Computed values

| Crystal | Symmetry | lab value | Theory | Remark | Result |
|---|---|---|---|---|---|
| ScP (scandium phosphide) | No. 194 | ScP (Fm-3m): volume 18.74 Å³/atom (diffraction) | r²SCAN+rVV10 | - | average volume per atom 23 Å³ per atom |
| ZnTe (zinc telluride) | No. 181 | - | HSE06+D3 | - | total magnetic moment per atom 0.0 Bohr magnetons per atom |
| CrMo2O6 | P42/mnm | - | hybrid DFT (HSE06) | - | maximum atomic magnetic moment μ_max 2.32 Bohr magnetons; spontaneous magnetization 0.00 T; FM stabilisation energy against the most favourable competing order -20 meV per magnetic atom |
| Zn2GeO3 | P21 | - | DFT (r2SCAN) | - | total magnetic moment per atom 0.0 Bohr magnetons per atom |
| TeS7 | No. 14 | - | hybrid DFT (HSE06) | - | calculated direct band gap 2.62 eV |
| NbSn2SiS6 | No. 1 | - | r²SCAN+rVV10 | - | formation enthalpy -0.8 eV atom⁻¹ |
| VO2 (vanadium dioxide) | No. 14 | formation enthalpy -2.47 eV/atom (298 K) | DFT (r2SCAN) | - | formation enthalpy -2.6 eV atom⁻¹ |
| Mo4Si | No. 65 | - | DFT (r2SCAN) | - | total magnetic moment per atom 0.0 Bohr magnetons per atom |
| Ta2ZrC2 | No. 164 | - | DFT (r2SCAN) | - | mass per unit volume 11.61 g/cc; ΔE vs. competing phases 106 meV/atom; E_coh 8.08 eV atom⁻¹; DOS at the Fermi level 0.33 per eV per atom |
| Bi2SO5 | No. 1 | - | r²SCAN+rVV10 | - | calculated band gap Eg 2.9 eV |
| V2SrO4Se2 | No. 4 | - | DFT (r2SCAN) | the magnetic order is undecided | maximum atomic magnetic moment μ_max 1.05 Bohr magnetons; spontaneous magnetization 0.15 T; absolute spin polarisation at the Fermi level 99 %; FM stabilisation energy against the most favourable competing order 0.0 meV per magnetic atom |
| YNiO2 | C2/m | - | r²SCAN+U | - | shear modulus of elasticity 28 GPa; E 79 GPa |